MACE-MPA-0 (machine-learned potential) predicts that BeZnSi2As4 (space group P1) has an enthalpy of formation of -0.20 eV atom⁻¹.
PET-MAD-S 1.6 (machine-learned potential) predicts that Cd2ZnS2Se (space group P3m1) (at 6 GPa) (remark: without LO-TO splitting) has an ω_max(Γ) of 341 cm-1.
SCAN+rVV10 predicts that bcc In has a V/N of 26.3 Å³ per atom. Measurements on In (I4/mmm) find a volume of 25.49 Å³/atom (diffraction).
GLLB-SC gives Pb5SnS3Te3 (space group P3m1) (+2.4% uniaxial strain along [0001]) a hole conductivity effective mass (directional harmonic mean) of 0.376 m_0.
DSH gives F (space group I4/m) (at 2 GPa) a theoretical E_gap of 12.61 eV.
r²SCAN predicts that ZnO2 (space group Pa-3) (+2% uniaxial strain along [110]) has a theoretical density of 5.517 g/cm^3, a mean NN distance of 1.692 Å, a shortest center-to-vertex distance in the Zn coordination polyhedron of 2.085 Å, a longest Zn–X distance (X = first-shell neighbor) of 2.121 Å and an average lateral strain of -0.618 %. When unstrained ZnO2 (Pa-3) is measured, the density is 5.5 g/cm³.
HSE06 predicts that HfTi4N5 (space group I4/mmm) has an electronic DOS in a window of about ±0.2 eV centered on the Fermi energy of 0.327 states/eV per atom.
PBEsol gives Ti2NiZn5 (space group I4/mmm) an electronic DOS in a window of about ±0.2 eV centered on the Fermi energy of 0.680 states/eV per atom.
HSE06 predicts that Nb4MoIr3 (space group I4/mmm) (remark: doubtful: it includes the strain energy of another functional's geometry) has an enthalpy of formation of -0.36 eV atom⁻¹.
PBEsol0 predicts that C3H9Br2ITe (space group C2/c) has a theoretical direct gap Eg,dir of 3.876 eV.
PET-OMAD-S (machine-learned potential) gives monoclinic SrBiO3 a V/N of 15.3 Å³ per atom. Measurements on it find a volume of 15.38 Å³/atom (diffraction).
PBEsol predicts that ZrMoSiC3 (space group P3m1) has an enthalpy of formation of 0.14 eV atom⁻¹.
PBEsol+D3(BJ) gives SnSi3S8 (space group C2) (remark: doubtful: it includes the strain energy of another functional's geometry) an enthalpy of formation of -0.67 eV atom⁻¹.
HSE06 gives Ir3AgCu4 (space group Cm) (remark: doubtful: it includes the strain energy of another functional's geometry) an enthalpy of formation of 0.24 eV atom⁻¹.
r²SCAN predicts that CrCo2PdN (space group P4/mmm) (+1.6% uniaxial strain along [001]) has a lattice parameter a of 3.779 Å, a theoretical density of 8.445 g/cm^3, a mean NN distance of 2.068 Å and an average lateral strain of -0.434 %.
r²SCAN predicts that TiCo2P2 (space group I4/mmm) has a net magnetization of 0.26 μB/atom.